| Compound | Symmetry | System | Theory | Remark | Calculated bandgap energy [eV] | measured |
|---|---|---|---|---|---|---|
| Li2Cd2NAs | R3m, No. 160 | at 15 gigapascals | PBE | - | 0.0 | - |
| Ti2S | P-3m1, No. 164 | - | MS2 | - | 0.0 | Ti2S (Pnnm): band gap = 0 eV (metallic, no gap) |
| AlGaCdS4 | - | freestanding sheet, lattice parameters set to AlGaMgS4 values | HSE06 | - | 0.0 | - |
| EuO | R3m, No. 160 | - | PBEsol | not the ground state | 0.2 | EuO (Fm-3m): band gap = 1.12 eV (between 4f and 5d states) |
| Hf5SiN8 | I-4, No. 82 | - | PBE0@PBE | - | 3.4 | - |
| ordered W0.5Mo0.5N | Pmm2, No. 25 | +1.5% [010] uniaxial strain, lateral dimensions fixed | r²SCAN | - | 0.0 | - |
| MnFePt6 | P4/mmm, No. 123 | - | LDA | - | 0.0 | - |
| MoAl5 | P6322, No. 182 | +1% [0001] uniaxial strain | r²SCAN | - | 0.0 | - |
| ReNi2Zn | Pmmm, No. 47 | - | PBE | - | 0.0 | - |
| GeC | P3m1, No. 156 | (0001)-plane biaxial strain: -3% | PBEsol0 | - | 3.4 | - |
| W2NbCN2 | Pm, No. 6 | lattice parameters set to Ta2NbCN2 values | r²SCAN | - | 0.0 | - |
| RuSe2 | P42/mnm, No. 136 | - | WC+SOC | - | 0.0 | RuSe2 (Pa-3): band gap = 0.76 eV (single crystal, optical absorption) |
| TiTaW2N4 | P3m1 | at 3 GPa | PBE | - | 0.0 | - |
| BaZrO2Se | P4/mmm, No. 123 | - | HSE06 | - | 2.8 | - |
| KLiO8I2 | R-3m, No. 166 | at 2.5 gigapascals | HSE06@PBE | - | 4.0 | - |
| MoS2 | - | freestanding sheet | rSCAN | - | 1.7 | - |
| cubic Laves phase NbCo2 | - | (001)-plane biaxial strain: +2% | PBE | - | 0.0 | unstrained NbCo2 (MgCu2 type, Fd-3m): band gap = 0 eV (a metal, no gap) |
| YTlOSe | Pmm2 | +0.8% biaxial strain in the (010) plane | PBEsol | - | 0.5 | - |
| InGaAsSb | R3m, No. 160 | (10-10)-plane biaxial strain: +1% | optB88-vdW | - | 0.0 | - |
| InGa2AsSb2 | P3m1 | +2.25% shear strain between [0001] and [1-100] | PBEsol | - | 0.0 | - |
| ordered Hf0.5Ti0.5O2 | I-4m2, No. 119 | at 6 gigapascals | revPBE | - | 2.2 | Hf0.5Ti0.5O2 (orthorhombic, Pbcn): optical gap = 3.42 eV (film, as deposited, indirect allowed transition, XPS Hf:Ti 0.48:0.52, optical absorption) |
| Ga3AlN4 | P-43m | +1% biaxial strain in the (110) plane | HSE06@PBE | - | 3.6 | Al0.25Ga0.75N (alloy): optical gap = 4.2 eV (film, nanostructure, 10 K, approximate absorption edge, waveguide layer in GaN quantum dot heterostructure, photoluminescence excitation) |
| Cs2HfCl3Br3 | R3m, No. 160 | at 3 gigapascals | PBE | - | 3.2 | - |
| CuScBr4 | C2/m, No. 12 | - | PBE | - | 0.3 | - |
| NbTiMoN3 | Amm2 | - | optB88-vdW | - | 0.0 | - |
| ordered CdS0.5Se0.5 | - | freestanding sheet | PBE | - | 0.3 | - |
| CdPbP2 | P-4m2, No. 115 | at 2 gigapascals | LDA | - | 0.0 | - |
| Na2AgI3 | P-3m1, No. 164 | (0001)-plane biaxial strain: +0.8% | HSE06@PBE | - | 3.6 | - |
| Sb2Se3 | - | freestanding sheet, uniaxially strained by +2% along a shortest lattice vector | PBEsol | - | 0.6 | - |
| PbMgS2 | R-3m | - | AM05 | - | 0.8 | - |
| ordered In0.25Ga0.75Te | P3m1, No. 156 | (0001)-plane biaxial strain: +1% | LDA | - | 0.0 | - |
| Y3Si6N11 | P4bm | at 6 GPa | HSE06@PBE | - | 4.4 | - |